Calculations on Li2MgNb4O8 in P2/m with GLLB-SC yield a calculated difference between the direct and fundamental band gaps (GLLB-SC) of 0.00 eV. With r²SCAN, we obtain for Sn2MoS2 in Amm2 a spin polarization of the current (negative for minority spin) of 0.00 %, a minimum plasma energy ħω_p over all directions of 1.31 eV, a plasma frequency maximized over polarization directions of 8.01 eV, a ρλ of 14.2 10⁻¹⁶ Ω m², a product of bulk resistivity and mean free path along the most favourable axis of 9.7 10⁻¹⁶ Ω m² and a highest ρλ among the transport axes of 128.6 10⁻¹⁶ Ω m². Calculations on D03 Ta3W in Fm-3m with the Boltzmann equation for a metal (r2SCAN, scaled by Ziman's formula, with PBEsol's spin-orbit correction) yield a phonon-limited electrical resistivity at 77 K from the Ziman formula of 1.86 μΩ·cm. With r²SCAN, we obtain for LiScPt in F-43m a B_0 of 76 GPa. Calculations on TmBi2O4I in P4/mmm with r2SCAN+rVV10 yield a calculated density of 9.05 g/cm³ and an energy relative to competing phases of -51 meV per atom. Calculations on BaSrCu2As2 in P-3m1 with r²SCAN yield a B_0 of 61 GPa. Calculations on half-Heusler ZrIrSb with HSEsol yield an average volume per atom of 20.4 Å³ per atom. Calculations on the (112) face of Li2B4O7 in I41cd with r²SCAN (remark: perhaps lowered by a distortion) yield a surface formation energy of 0.96 J m⁻². Calculations on Ti3Pd2InO in Fd-3m with GGA-PBEsol yield a calculated density of 7.99 g/cm³, an energy relative to competing phases of 55 meV per atom and a DOS at E_F of 0.75 per eV per atom. Calculations on WPtP in Pnma with GGA-PBEsol yield a calculated density of 15.82 g/cm³, an energy relative to competing phases of 307 meV per atom and a DOS at E_F of 0.51 per eV per atom. Calculations on ferrielectric CuInP2S6 with r2SCAN+rVV10, at 0 K, by one route yield a spontaneous polarisation of 4.3 μC/cm². Experimentally, it has a spontaneous polarisation of 3.01 μC/cm² (monoclinic layered, single crystal, 298 K, bulk crystal, out-of-plane polarisation). With Boltzmann equation in r2SCAN, we obtain for Be2Si2As3P in C2 a r2SCAN BTE coherent share of κ_lat at 300 K of 0.00 %, a max/min LTC anisotropy at 300 K (DFT-r2SCAN + BTE) of 1.05, a smallest eigenvalue of the κ_L tensor at 300 K (r2SCAN-BTE) of 88.47 W m⁻¹ K⁻¹, a r2SCAN Boltzmann-equation mean phonon linewidth relative to frequency at 300 K of 0.30 % and a Tr(κ_L)/3 at 300 K from DFT (r2SCAN) and the Boltzmann transport equation of 90.72 W m⁻¹ K⁻¹. Calculations on LiTaOsSi in F-43m (temperature: 300) with Boltzmann equation in r2SCAN yield a lattice thermal conductivity (κ_xx + κ_yy + κ_zz)/3 at 300 K in r2SCAN of 27.4 W m⁻¹ K⁻¹, a smallest eigenvalue of the κ_L tensor at 300 K (r2SCAN-BTE) of 27.36 W m⁻¹ K⁻¹, a max/min LTC anisotropy at 300 K (DFT-r2SCAN + BTE) of 1.00, a r2SCAN Boltzmann-equation mean phonon linewidth relative to frequency at 300 K of 0.48 % and a r2SCAN BTE coherent share of κ_lat at 300 K of 0.76 %. Calculations on CaRhIr in P4122 with r²SCAN yield a B_0 of 155 GPa. Calculations on ZnSb2 in P41212 with HSEsol yield a total magnetic moment per atom of 0.00 Bohr magnetons per atom. Calculations on Ga6Se5S4 in Pmmn with r²SCAN yield a calculated Kane energy at the minimum direct band gap of 0.18 eV. Calculations on Ru2TiSb in I4/mmm with r2SCAN+rVV10 yield a formation enthalpy of -0.49 eV/atom. With r²SCAN, we obtain for the (01-15) face of Li2Ta2TeO9 in R3c (remark: may be polar) a surface formation energy of 1.44 J m⁻². Calculations on Cu3InTe2I2 in P-4m2 (gap: HSE06, wavelength: 248, period: 100, width: 27, height: 150) with r2SCAN with the gap of HSE06, with independent particles yield a film n at 248 nm of 2.79 and an Im(ñ) of the film at 248 nm of 1.58. Calculations on AuAsTe in C2/c with r2SCAN+rVV10 yield a calculated density of 8.88 g/cm³, an energy relative to competing phases of 3 meV per atom and a cohesive energy of 3.18 eV/atom. Calculations on PbLuMn2Te8 in P4mm (wavelength: 633, thickness: 10) with GGA-PBEsol yield a smallest principal plasma frequency ħω_p of 0.38 eV, a plasma frequency anisotropy ω_p,mid/ω_p,max along the principal axes of 1, an optical reflectivity at a wavelength of 633 nm of 35 %, a Q_LSP (−ε′/ε″) at 633 nm of 0.00, a CIELAB lightness of 67 and an a* of 0.00. With HSE06+D3, we obtain for BaHgCdSb2 in Pnma a total magnetic moment per atom of 0.00 Bohr magnetons per atom. Calculations on Mg5Al6O14 in P-1 with DD-RSH-CAM yield a calculated energy gap of 8.83 eV. Calculations on SiB4O8 in C2 with r²SCAN yield a calculated density of 3.14 g/cm³, an energy relative to competing phases of 55 meV per atom and a cohesive energy of 6.61 eV/atom. With r²SCAN, we obtain for BeIn4Se7 in C2 a calculated lowest direct bandgap of 1.23 eV and a calculated electronic band gap E_g with SOC included of 1.20 eV. With r²SCAN, we obtain for CaPtRh2O6 in Cmmm a B_0 of 206 GPa. With r2SCAN+rVV10, we obtain for Ta2Nb4GaAl3 in Immm an average volume per atom of 16.8 Å³ per atom. Calculations on TiSnO3 in R3m with HSE yield a calculated energy gap of 2.66 eV. Experimentally, TiSnO3 (R-3) has a band gap of 1.82 eV (powder, diffuse reflectance). Calculations on BaLa2Nb2WO12 in C2/c with r²SCAN yield a G-modulus of 27 GPa and an elastic modulus (E) of 73 GPa. With GGA-PBEsol, we obtain for VW in Cmmm a B_0 of 259 GPa. Calculations on TaNbO2I4 in P1 with r2SCAN+D4 yield an average volume per atom of 27.5 Å³ per atom. With Meep, on r2SCAN, we obtain for Mo4Al3Ge5 in P3212 an ER of the wire-grid polarizer (WGP) at 365 nm of 54.1 dB.